compound	symmetry	case	experimental value	functional	remark	result
InS	-	Sn substitutional on In in a sheet, 1 in 18	-	HSE06	doubtful: it includes the strain energy of another functional's geometry	substitution energy 1.65 eV
Mg2Al2S2Se3	-	neutral Se vacancy (3-fold site) in a sheet, 36-atom cell	-	TPSS	-	calculated widest gap near the Fermi level 0.499 eV; calculated gap between filled and empty levels 0.499 eV
hexagonal Ti4InN3	P63/mmc	-	-	r2SCAN+D3(BJ)-ATM	-	calculated gap between filled and empty levels 0.000 eV
ZnC	P63/mmc	-	-	r2SCAN+D3(BJ)	-	density of states within about 0.4 eV of the Fermi level 0.137 states/eV per atom
AgAuCuSn	P21/m	-	-	PET-OMAD-S (machine-learned potential)	-	volume 17.0 Å³/atom
trigonal Au4In3Sb3	P3m1	neutral Au vacancy (site 4 of 4), 30-atom cell, from the pure elements	-	LDA	doubtful: it includes the strain energy of another functional's geometry	formation energy 0.90 eV
tetragonal Ca3ZrPd4	P4/mmm	(110) surface plane, 4.8 Å film	-	MACE-MPA-0 (machine-learned potential)	-	surface energy 0.71 J/m2
tetragonal Ta2Pd3	I4/mmm	(110) surface plane, 6.0 Å film	-	r2SCAN	-	calculated band gap 0.00 eV
orthorhombic KPbF2Br	Cmcm	(110) surface plane, 10.8 Å film	-	revTPSS	-	calculated smallest direct gap 4.131 eV
Hf2IrCo2	-	(100)-oriented film, about 10 Å thick (on the ordered crystal's own axes), with Ni for the outermost Co	-	PBEsol	-	work function 3.74 eV
tetragonal Mn2Fe3Pd3Ni2	P4mm	(110) surface plane, 5.7 Å film	-	PBEsol	not the ground state	work function 4.64 eV
MnIr2Al4	-	(0001)-oriented film, about 13 Å thick (on the ordered crystal's own axes), with Ga for the outermost Al	-	LDA	-	density of states within about 0.2 eV of the Fermi level 0.546 states/eV per atom; spin polarisation near the Fermi level -41.61 %; largest spin moment on one atom 2.867 μB
tetragonal YTi2Co3	P4/mmm	(110) surface plane, 8.4 Å film	-	HSE06	-	work function 3.77 eV
Zr4AuGe	P4/mcc	(101) surface, 4.2 Å film	-	PBEsol	-	density of states within about 0.2 eV of the Fermi level 1.160 states/eV per atom
rhombohedral ZnSe	R3m	-	ZnSe (F-43m): volume 22.76 Å³/atom (diffraction)	r2SCAN	-	volume 22.7 Å³/atom
Ta2Co6B	Fm-3m	(111) surface, 8.5 Å film	-	PBEsol	-	surface energy 2.90 J/m2
SnGe3	I-42d	Ga substituting for Sn, 1 in 8	-	r2SCAN	-	density of states within about 0.4 eV of the Fermi level 0.128 states/eV per atom
MnP-type FeAs	-	(001) surface plane, 11.8 Å film	-	BEEF-vdW	not the ground state; doubtful: it includes the strain energy of another functional's geometry	surface energy 1.48 J/m2
orthorhombic Cd3S2Se	Fdd2	-	-	r2SCAN+D4	-	formation energy -0.82 eV/atom
Ni6SnGeSe8	Imm2	-	-	PET-OMat-S (machine-learned potential)	-	formation energy -0.19 eV/atom
tetragonal BaMn2Sn2	I4/mmm	neutral Ba vacancy, 25-atom cell	-	PBEsol	-	density of states within about 0.4 eV of the Fermi level 0.524 states/eV per atom; net spin moment of the cell 0.000 μB; largest spin moment on one atom 3.650 μB
orthorhombic Ga2Al4AsSb5	Pmm2	Pb substitutional on Ga, 1 in 8	-	HSE06	-	calculated widest gap near the Fermi level 0.685 eV; calculated gap between filled and empty levels 0.000 eV
tetragonal Cs2NaErF6	I4/mmm	K substitutional on Cs, 1 in 6	-	PBEsol	not the ground state; doubtful: the cells may be in different spin or electronic states, so their differences needn't come from the stated change	substitution energy -0.22 eV
Ir7Ga	Fm-3m	neutral C interstitial, 32-atom cell, Ga-rich	-	optB88-vdW	doubtful: it includes the strain energy of another functional's geometry	formation energy 2.96 eV
tetragonal Sr2IrAuC	P4/mmm	K substitutional on Sr, 1 in 12	-	MACE-MPA-0 (machine-learned potential)	-	substitution energy 1.33 eV
monoclinic ZrTi2Sn2Se10	C2/m	-	-	r2SCAN+D3(BJ)	-	calculated band gap 0.31 eV
monoclinic RhAsP	P21/c	-	-	r2SCAN0	-	calculated band gap 1.73 eV
Mn3Fe4	C2/m	(110) surface, 7.6 Å film	-	HSE06	-	density of states within about 0.2 eV of the Fermi level 0.357 states/eV per atom; spin polarisation near the Fermi level -37.54 %; largest spin moment on one atom 3.643 μB
orthorhombic Ti13Nb3	Amm2	Mo substitutional on Ti (site 1 of 7), 1 in 26	-	PET-OMAD-S (machine-learned potential)	-	substitution energy -0.24 eV
trigonal CrSeBr	P3m1	-	-	rMS-RPBEl	-	hole mass (harmonic mean over directions) 1.003 m_e; largest spin moment on one atom 3.167 μB
ZrCoBC	-	(100)-oriented film, about 10 Å thick (on the ordered crystal's own axes), with Fe for the outermost Co	-	r2SCAN	-	density of states within about 0.2 eV of the Fermi level 0.401 states/eV per atom; spin polarisation near the Fermi level -27.59 %; largest spin moment on one atom 2.664 μB
CrB-type NbB	Cmcm	-	-	r2SCAN+D3(BJ)-ATM	-	formation energy -0.87 eV/atom